Task: estimate the HSE06@PBE result for the (001) surface of ZnSb2O6 (P42/mnm) (18.7 Å film).
Answer: calculated E_g 2.45 eV
Measurements on bulk ZnSb2O6 (tri-rutile, P42/mnm) find a band gap of 3.38 eV (single crystal, optical absorption).

Task: estimate the AM05 result for In3GaTe2Se2 (#5).
Answer: calculated E_g 0.00 eV

Task: estimate the HSE06 hybrid DFT result for ordered Ge0.2Si0.8 (#8).
Answer: calculated E_g 1.18 eV
Experiment gives Ge0.2Si0.8 (alloy, amorphous) an optical gap of 1.62 eV (film, hydrogenated (a-Si1-xGex:H), glow discharge).

Task: estimate the HSE06@PBE result for K4ZnPAs (#160).
Answer: calculated E_g 1.54 eV

Task: estimate the DFT (PBE) result for the (111) surface of antifluorite Mg2Sn (Fm-3m) (3.9 Å film).
Answer: calculated E_g 0.35 eV
When bulk Mg2Sn (antifluorite, Fm-3m) is measured, the band gap is 0.33 eV (0 K).

Task: estimate the DFT (PBEsol) result for Ge2SbBiSe5 (#156).
Answer: calculated E_g 0.15 eV

Task: estimate the r2SCAN+rVV10 result for a 2D form of InSe (#160) (2-layer).
Answer: calculated E_g 1.47 eV
Experiment gives InSe (layered, R3m) an optical gap of 1.73 eV (few layers, 3 layers, 8 K, photoluminescence).

Task: estimate the DFT-LDA result for Cu2AlInSn2O8 (#12).
Answer: calculated E_g 0.00 eV

Q: What does DFT-LDA give for a 2D form of HfS3 (#11) (2-layer)?
A: The calculated E_g is 0.88 eV.
Experimentally, bulk HfS3 (ZrSe3 type, P21/m) has an optical gap of 1.95 eV (diffuse reflectance spectroscopy).

Task: estimate the DFT (PBEsol) result for NaSb (#14).
Answer: calculated E_g 0.31 eV
Experimentally, it has a band gap of 0.82 eV.

Task: estimate the DFT (PBE) result for tetragonal BaWO4.
Answer: calculated E_g 4.69 eV

Q: What does DFT-LDA give for ordered CuBr0.5Cl0.5 (#115)?
A: The calculated E_g is 0.46 eV.